- Nb4AlSiN2 in #187: DFT (r2SCAN) resistivity from phonons at 300 K (in the basal plane) 61.90 μΩ cm, resistivity from phonons at 300 K (along c) 388.2 μΩ cm, electron-phonon coupling constant λ 0.757, electrons' mean free path at 300 K 2.669 nm
- Ag5Cu3 in #123: DFT (r2SCAN) resistivity from phonons at 300 K (in the basal plane) 2.797 μΩ cm, resistivity from phonons at 300 K (along c) 2.749 μΩ cm, electron-phonon coupling constant λ 0.185, electrons' mean free path at 300 K 31.62 nm
- rock salt HfN, [111] axis strained uniaxially by +1.6%: DFT (PBEsol) resistivity from phonons at 300 K (in the basal plane) 11.53 μΩ cm, resistivity from phonons at 300 K (along c) 11.42 μΩ cm, electron-phonon coupling constant λ 0.722, electrons' mean free path at 300 K 5.938 nm; vs expt.: unstrained HfN (Fm-3m): resistivity = 33 μΩ cm (295 K, handbook value); unstrained HfN (rock-salt, Fm-3m): resistivity = 33 μΩ cm (bulk, approximate)
- PdTeSe in #156: DFT (r2SCAN) resistivity from phonons at 300 K (in the basal plane) 24.89 μΩ cm, resistivity from phonons at 300 K (along c) 29.92 μΩ cm, electron-phonon coupling constant λ 0.486, electrons' mean free path at 300 K 6.412 nm
- Y3AgZn2 in #164: DFT (r2SCAN) resistivity from phonons at 300 K (in the basal plane) 41.36 μΩ cm, resistivity from phonons at 300 K (along c) 53.91 μΩ cm, electron-phonon coupling constant λ 0.510, electrons' mean free path at 300 K 3.567 nm
- HfNbInC in #164: DFT (r2SCAN) resistivity from phonons at 300 K (in the basal plane) 29.42 μΩ cm, resistivity from phonons at 300 K (along c) 65.58 μΩ cm, electron-phonon coupling constant λ 0.233, electrons' mean free path at 300 K 11.21 nm
- Ti2WCu in #123, at the lattice parameters of Ti2WAl: DFT (PBEsol) resistivity from phonons at 300 K (in the basal plane) 33.43 μΩ cm, resistivity from phonons at 300 K (along c) 31.66 μΩ cm, electron-phonon coupling constant λ 0.594, electrons' mean free path at 300 K 3.069 nm
- WSn in P6/mmm, on the lattice of VSn: DFT (r2SCAN) resistivity from phonons at 300 K (in the basal plane) 22.91 μΩ cm, resistivity from phonons at 300 K (along c) 10.58 μΩ cm, electron-phonon coupling constant λ 0.413, electrons' mean free path at 300 K 7.872 nm
- BaAgAl3 in #107: DFT (r2SCAN) resistivity from phonons at 300 K (in the basal plane) 21.12 μΩ cm, resistivity from phonons at 300 K (along c) 33.46 μΩ cm, electron-phonon coupling constant λ 0.504, electrons' mean free path at 300 K 6.505 nm
- MoNi2Cu in #123, at the lattice parameters of MoPt2Cu: DFT (r2SCAN) resistivity from phonons at 300 K (in the basal plane) 22.46 μΩ cm, resistivity from phonons at 300 K (along c) 20.79 μΩ cm, electron-phonon coupling constant λ 0.399, electrons' mean free path at 300 K 5.362 nm
- ZrSnTe in #129: DFT (PBEsol) resistivity from phonons at 300 K (in the basal plane) 22.28 μΩ cm, resistivity from phonons at 300 K (along c) 160.5 μΩ cm, electron-phonon coupling constant λ 0.136, electrons' mean free path at 300 K 13.48 nm
- WPtCu in #107: DFT (r2SCAN) resistivity from phonons at 300 K (in the basal plane) 13.17 μΩ cm, resistivity from phonons at 300 K (along c) 19.48 μΩ cm, electron-phonon coupling constant λ 0.300, electrons' mean free path at 300 K 9.413 nm
- Nb4GePN2 in #187: DFT (r2SCAN) resistivity from phonons at 300 K (in the basal plane) 48.55 μΩ cm, resistivity from phonons at 300 K (along c) 50.29 μΩ cm, electron-phonon coupling constant λ 1.113, electrons' mean free path at 300 K 2.542 nm
- ScTa2Al4 in I4/mmm: DFT (r2SCAN) resistivity from phonons at 300 K (in the basal plane) 21.01 μΩ cm, resistivity from phonons at 300 K (along c) 18.01 μΩ cm, electron-phonon coupling constant λ 0.267, electrons' mean free path at 300 K 9.768 nm
- TaPtSi in #186: DFT (PBEsol) (remark: doubtful) resistivity from phonons at 300 K (in the basal plane) 97.92 μΩ cm, resistivity from phonons at 300 K (along c) 109.8 μΩ cm, electron-phonon coupling constant λ 1.210, electrons' mean free path at 300 K 1.463 nm; vs expt.: TaPtSi (Pnma): electron–phonon coupling constant = 0.57 (polycrystal, by McMillan's formula, inverted McMillan formula from Tc and the Debye temperature)
- VCuAl2 in P4/mmm, on the lattice of VPtAl2: DFT (PBEsol) resistivity from phonons at 300 K (in the basal plane) 12.57 μΩ cm, resistivity from phonons at 300 K (along c) 9.812 μΩ cm, electron-phonon coupling constant λ 0.142, electrons' mean free path at 300 K 15.88 nm
- Ag2AuCu in #123: DFT (r2SCAN) resistivity from phonons at 300 K (in the basal plane) 2.804 μΩ cm, resistivity from phonons at 300 K (along c) 3.250 μΩ cm, electron-phonon coupling constant λ 0.192, electrons' mean free path at 300 K 30.82 nm
- Pt2CuAl in #139: DFT (r2SCAN) resistivity from phonons at 300 K (in the basal plane) 5.121 μΩ cm, resistivity from phonons at 300 K (along c) 3.046 μΩ cm, electron-phonon coupling constant λ 0.172, electrons' mean free path at 300 K 29.02 nm
- TiMoCN in P31m, on the lattice of HfMoCN: DFT (PBEsol) resistivity from phonons at 300 K (in the basal plane) 150.7 μΩ cm, resistivity from phonons at 300 K (along c) 83.61 μΩ cm, electron-phonon coupling constant λ 0.891, electrons' mean free path at 300 K 1.726 nm
- AgZr6Al in #123, at the lattice parameters of MgZr6Al: DFT (PBEsol) resistivity from phonons at 300 K (in the basal plane) 64.99 μΩ cm, resistivity from phonons at 300 K (along c) 82.35 μΩ cm, electron-phonon coupling constant λ 0.609, electrons' mean free path at 300 K 2.529 nm
- HfTiNbPd in #99: DFT (r2SCAN) resistivity from phonons at 300 K (in the basal plane) 21.80 μΩ cm, resistivity from phonons at 300 K (along c) 40.32 μΩ cm, electron-phonon coupling constant λ 0.581, electrons' mean free path at 300 K 3.980 nm
- Ti4AuC2Sb in P-6m2: DFT (r2SCAN) resistivity from phonons at 300 K (in the basal plane) 31.39 μΩ cm, resistivity from phonons at 300 K (along c) 45.40 μΩ cm, electron-phonon coupling constant λ 0.371, electrons' mean free path at 300 K 5.194 nm
- Hf4AuGaN2 in #187: DFT (r2SCAN) resistivity from phonons at 300 K (in the basal plane) 22.77 μΩ cm, resistivity from phonons at 300 K (along c) 84.28 μΩ cm, electron-phonon coupling constant λ 0.386, electrons' mean free path at 300 K 6.861 nm
- Ti3VC2Ga2 in #156: DFT (r2SCAN) resistivity from phonons at 300 K (in the basal plane) 26.87 μΩ cm, resistivity from phonons at 300 K (along c) 52.08 μΩ cm, electrons' mean free path at 300 K 8.528 nm